Simulation summary

r²SCAN predicts that the (010) surface of LaTaO4 in P2/c (5.7 Å film) has an ionization potential of 7.09 eV.

HSE06@PBE predicts that W substituting for Mo in a sheet of MoS2 (1 in 12) has an ionization potential of 6.11 eV.

PBE predicts that HfSnO₄(010) surface in #65 (6.9 Å film) has an ionization potential of 7.54 eV.

PBEsol predicts that a (110) thin film of InP (about 8 Å thick, with As for the outermost P) has an ionization potential of 4.93 eV.

LDA predicts that a sheet of PbSnBr4 in C2/m (1 layer) has an ionization potential of 6.75 eV.

vdW-DF-cx gives tetragonal ZrO₂(100) surface (3.6 Å film) an ionization potential of 6.23 eV.

PBEsol predicts that a 2D slab of BiSbSeTe₂ has an ionization potential of 5.14 eV.

PBE0@PBE predicts that a 2D slab of In₄TeSeS₂ in #8 (2 layers) (remark: doubtful) has an ionization potential of 6.55 eV.

LAK predicts that a 2D slab of Sc₂Ge₂S₅ in #164 (1 layer) has an ionization potential of 6.19 eV.

PBEsol predicts that beta-Si₃N₄(0001) surface in #176 (4.4 Å film) has an ionization potential of 5.88 eV.

r²SCAN predicts that TiSiO₄(100) surface in #65 (6.3 Å film) has an ionization potential of 8.14 eV.

r²SCAN+D4 gives the (11-20) surface of delafossite CuGaO2 in R-3m (7.4 Å film) an ionization potential of 4.67 eV.

PBE predicts that the (110) surface of LiPS3 in C2/m (5.6 Å film) has an ionization potential of 6.42 eV.

PBE+D3(BJ) gives a 2D slab of ordered Hf₀.₈Zr₀.₂Se₂ in #12 (2 layers) an ionization potential of 5.45 eV.

AM05 gives Al₃P₂As(11-20) surface in #156 (7.9 Å film) an ionization potential of 5.38 eV.

Experiment gives CuInSe2 (I-42d) an ionisation energy of 5.65 eV (single crystal, (011) face, photoelectron spectroscopy). HSE06 predicts that CuInSe₂(100) surface in #31 (4.1 Å film) has an ionization potential of 5.60 eV.

PBEsol predicts that the (010) surface of InGa2AlP4 in Cm (7.8 Å film) has an ionization potential of 5.54 eV.

PBE+D3(BJ) gives a neutral Ge vacancy in a sheet of GeSe2 (36-atom cell) an ionization potential of 5.14 eV.

revPBE predicts that alpha-LiAlO₂(11-20) surface in #166 (4.2 Å film) has an ionization potential of 5.13 eV.

Measurements on In2O3 (Ia-3) find an ionisation energy of 8.15 eV. rVV10 gives corundum-type In₂O₃(0001) surface (12.1 Å film) an ionization potential of 6.33 eV.

PW91 gives ordered Cd₀.₈Hg₀.₂Te(11-20) surface in #160 (6.9 Å film) an ionization potential of 5.09 eV.

r²SCAN predicts that rutile GeO₂(001) surface in #136 (11.6 Å film) has an ionization potential of 7.31 eV.

PBEsol predicts that ordered GaAs₀.₈Sb₀.₂(11-20) surface in #160 (8.3 Å film) has an ionization potential of 4.82 eV.

HSE06@PBE gives a (110) thin film of GaSb (about 9 Å thick, with P for the outermost Sb) an ionization potential of 5.15 eV.